Computed values

We ran AM05 on Nb3Hf in #123 and found that its lowest optical phonon frequency at Γ (imaginary shown as negative) is 91.21 cm⁻¹.

When SnPbS2 in #166 is calculated with rev-vdW-DF2, the average volume per atom is 25.5 A^3/atom.

In the lab, VN (Fm-3m) shows a volume of 8.79 Å³/atom (diffraction). We ran GGA-PBE on vanadium nitride (VN) in #186 and found that its average volume per atom is 10.7 A^3/atom.

We ran r²SCAN on Zn7MgS6Se2 in #156 (+1.5% biaxial strain in the (0001) plane) and found that its hole eff. mass (directional harmonic avg.) is 0.463 m₀, its energy relative to the unstrained structure is 3.926 meV per atom and its mean in-plane stress σ∥ (positive = tensile) is 2.087 GPa.

In experiments on MgH2 (Pbcn), a = 4.521, b = 5.438, c = 4.934 Å (295 K, powder diffraction, on the paper's own axes). In experiments on unstrained MgH2 (P42/mnm), the density is 1.44 g/cm³. We ran GGA-PBE on γ-magnesium hydride in #60 (+2% biaxial strain in the (001) plane) and found that its lattice parameter a is 4.586 Å, its b is 5.541 Å, its c is 4.867 Å, its density ρ is 1.414 g/cm3, its average nearest-neighbor distance ⟨dNN⟩ is 1.935 Å and its smallest first-neighbour distance of magnesium is 1.935 Å.

When Sn5MgO6 in #6 (at 7.5 GPa) is calculated with r2SCAN+D3(BJ) (remark: doubtful), the hole eff. mass (directional harmonic avg.) is 0.752 m₀.

We ran GGA-PBE on SnZrBa2S6 in #123 (remark: doubtful: it includes the strain energy of another functional's geometry) and found that its formation energy is -1.33 eV per atom.

When NiFe5Te6 in #164 is calculated with PET-OMat-S (machine-learned potential), the formation energy is 0.04 eV per atom.

We ran DFT-LDA on Al4SbAs2P in #111 and found that its electron effective mass m* is 0.20 m₀.

When cubic strontium fluoride in #225 is calculated with GW (G₀W₀@PBEsol), the calculated direct gap Eg,dir is 10.37 eV.

We ran GGA-PBEsol on IrTi3Si4 in #6 and found that its lattice parameter a is 4.898 Å, its b is 3.765 Å, its c is 6.136 Å, its density ρ is 6.578 g/cm3, its average nearest-neighbor distance ⟨dNN⟩ is 2.473 Å and its β (conventional cell) is 91.58 °.

When Ga8TaTi4Sc in #12 (-2% uniaxial strain along [001]) is calculated with WC, the D(E) averaged from about 0.4 eV below to about 0.4 eV above EF is 0.674 states/eV per atom.

In experiments on GeTe (R3m) at ambient pressure, the optical gap is 0.5 eV. When alpha-germanium telluride in #160 (at 6 GPa) is calculated with RPBE, the calculated energy band gap is 0.26 eV.

When LaTaCoAu in Amm2 is calculated with MACE-MPA-0 (machine-learned potential) (remark: without LO-TO splitting), the highest optical phonon frequency at Γ is 173 cm⁻¹.

We ran MACE-MPA-0 (machine-learned potential) on Ga4Ge in #166 and found that its elastic stiffness coefficient c11 is 62.04 GPa, its elastic stiffness coefficient c12 is 42.53 GPa, its elastic stiffness coefficient c13 is 25.86 GPa, its elastic stiffness coefficient c33 is 48.40 GPa and its elastic stiffness coefficient c44 is 9.19 GPa.

In experiments on Ge0.75Sn0.25S (Pnma), the band gap is 1.4 eV (nanostructure, diffuse reflectance). We ran AM05 on SnGe3S4 in #12 and found that its calculated energy band gap is 0.00 eV.